{"formula": "Li₂SnN₂", "sg": "#164", "case": "(101̄1) facet, 5.0 Å thick film", "xc": "PBE+D3(BJ)", "theoretical energy gap [eV]": 1.22}
{"formula": "hexagonal Li₃P", "case": "(101̄0) facet, 14.6 Å thick film", "xc": "HSE06", "theoretical energy gap [eV]": 0.85}
{"formula": "MoReNi₄", "sg": "#12", "case": "(1 0 0) facet, 7.6 Å thick film", "xc": "PBE", "theoretical energy gap [eV]": 0.00}
{"formula": "LaYTaNbO₈", "sg": "#5", "xc": "PBEsol", "theoretical energy gap [eV]": 3.63}
{"formula": "Ga3AsSb2", "sg": "P3m1", "case": "(11-20) surface, 4.3 Å film", "xc": "PBE", "theoretical energy gap [eV]": 1.11}
{"formula": "BiSbI2Br4", "case": "sheet", "xc": "HSE06", "theoretical energy gap [eV]": 3.11}
{"formula": "ordered Al₀.₅Ga₁.₅O₃", "sg": "#8", "xc": "HSE03", "theoretical energy gap [eV]": 4.07, "experimental value": "Al0.5Ga1.5O3 (alloy, monoclinic beta, C2/m): band gap = 5.15 eV (film, XPS energy loss onset)"}
{"formula": "MnP-type IrSi", "case": "(1 0 0) facet, 8.4 Å thick film", "xc": "PBE", "theoretical energy gap [eV]": 0.00}
{"formula": "B₃SbAs₂", "sg": "#44", "xc": "SCAN", "theoretical energy gap [eV]": 1.02}
{"formula": "ZnNiCr₄Se₈", "sg": "#216", "xc": "RPBE", "remark": "doubtful", "theoretical energy gap [eV]": 0.00}
{"formula": "In", "case": "thin film exposing the (110) face, approx. thickness 15 Å, Sn instead of the outermost In", "xc": "PBEsol", "theoretical energy gap [eV]": 0.00}
{"formula": "HfSi₃O₈", "sg": "#71", "xc": "PBE0@PBE", "theoretical energy gap [eV]": 6.45}
{"formula": "3R-WS2", "sg": "R3m", "case": "sheet, 2 layers", "xc": "HSE06", "theoretical energy gap [eV]": 1.98, "experimental value": "WS2 (R3m): optical gap = 2.02 eV (film, 1 layer, photoluminescence band centre)"}
{"formula": "SnGe3Si8", "sg": "C2", "xc": "GLLB-SC", "theoretical energy gap [eV]": 0.81}
{"formula": "CdHfO₃", "sg": "#161", "case": "(112̄0) facet, 8.3 Å thick film", "xc": "r²SCANh", "theoretical energy gap [eV]": 3.53}
{"formula": "Ge₃N₄", "case": "thin film exposing the (0001) face, approx. thickness 8 Å, As instead of the outermost N", "xc": "PBE0@PBE", "theoretical energy gap [eV]": 2.76}